Simulation summary

Within DFT-HSE06, orthorhombic Cu$_{16}$O$_{15}$SeSr$_{8}$ (space group Fmm2) is found to have an E$_{f}$ of -1.39 eV atom⁻¹.
The (0 0 1) surface plane of monoclinic BC$_{2}$CsF$_{8}$ (space group P2$_{1}$/m) was studied in DFT-r2SCAN, where its ionization energy equals 7.73 eV.
The (2 0 -1) surface plane of monoclinic Ag$_{4}$In$_{3}$O$_{32}$SbSe$_{8}$ (space group C2/m) was studied in DFT-r2SCAN, where its surface energy per unit area equals 0.32 J/m².
Within DFT-r2SCAN, the (1 2 2) surface plane of triclinic CuF$_{40}$In$_{8}$Mg$_{7}$ (space group P-1) is found to have a surface energy per unit area of 0.62 J/m².
Experimentally, Au3F8 (P21/c) has a volume of 14.71 Å³/atom (diffraction). Within r2SCAN+D4, monoclinic Au$_{3}$F$_{8}$ (space group P2$_{1}$/c) is found to have an average volume per atom of 14.4 A^3/atom.
The (011) surface of ZrNb2C2 (space group Immm) was studied in DFT-r2SCAN, where its WF equals 3.51 eV.
Within r2SCAN, against HSE06's band edges, a vanadium atom occupying a carbon lattice site in monoclinic ZnH$_{2}$C$_{4}$O$_{4}$ (space group C2/c) is found to have a donor ionization energy ΔE$_{D}$ from the conduction band edge of 1.94 eV, an E$_{A}$ − E$_{V}$ of 4.45 eV, a deepest defect transition level, from the nearer of the VBM and CBM of 1.94 eV, a photon energy ħω_max at the maximum of the defect emission band of 2.09 eV and a classical capture barrier height in the configuration coordinate diagram of 1.65 eV.
monoclinic Cu$_{2}$Se$_{2}$SnTe$_{2}$Zn (space group C2) was studied in DFT-HSE06, where its calculated bandgap equals 0.57 eV.
Cs2Mo3O10 (space group C2/c) was studied in r2SCAN+U, where its ρ equals 4.04 g/cm³ and its formation energy with respect to competing phases equals -9 meV atom⁻¹.
Within r2SCANh, tetragonal Cu$_{7}$In$_{8}$S$_{16}$Tl (space group I-4) is found to have an E$_{f}$ of -0.64 eV atom⁻¹.
trigonal Ca$_{2}$Ga$_{2}$S$_{3}$Se$_{2}$ (space group P-3m1) was studied in r2SCAN+rVV10, where its average volume per atom equals 24.0 A^3/atom.
In the lab, Cu2MnSn (Fm-3m) shows an ordered moment of 4.1 μB (Heusler, for Mn) and a saturation moment per atom of 1.03 μB (L21, spontaneous magnetisation at 4.2 or 5 K). Within DFT-r2SCAN, L21 Cu$_{2}$MnSn is found to have a maximum atomic magnetic moment μ$_{max}$ of 3.99 μB, a magnetisation μ$_{0M}$ of 0.81 T, a magnitude of the spin polarization at the Fermi level of 21 % and an energetic preference for ferromagnetism over the lowest-lying alternative ordering of 102 meV per magnetic atom.
hexagonal HoMgNi (space group P-62m) was studied in DFT-r2SCAN, where its E$_{f}$ equals -0.28 eV atom⁻¹.
monoclinic Cu$_{12}$LaSc$_{11}$Se$_{36}$Sr$_{12}$ (space group C2/m) was studied in DFT-r2SCAN, where its E$_{f}$ equals -1.70 eV atom⁻¹.
Within RPBE, the (100) surface of GeSi7 (space group P-43m) is found to have a RPBE ΔE$_{ads}$(*H) of -0.88 eV.
Iron at an interstitial site (Fe$_{\mathrm{i}}$) in triclinic Hf$_{7}$O$_{16}$Si (space group P1) was studied in the study of a defect (r2SCAN, against HSE06's band edges), where its ΔE$_{f}$ of the defect at midgap under optimal growth conditions for its formation equals 2.10 eV and its interstitial E$_{f}$ at E$_{F}$ = E$_{g}$/2 (elemental chemical potential) equals 2.10 eV.